Na3AlTe3 (P21/c): calculated and measured properties

Volume. Calculations give 31.23 Å³/atom with r2SCAN and 30.55 Å³/atom with r2SCAN+rVV10. Measurements give 31.50 Å³/atom (diffraction).